DFT results

1. Ca3SiO (Imma, No. 74), -4.5% (010) biaxial strain: PBEsol volume 19 Å³/atom; vs observed: unstrained Ca3SiO (Pnma): volume = 20.98 Å³/atom (diffraction)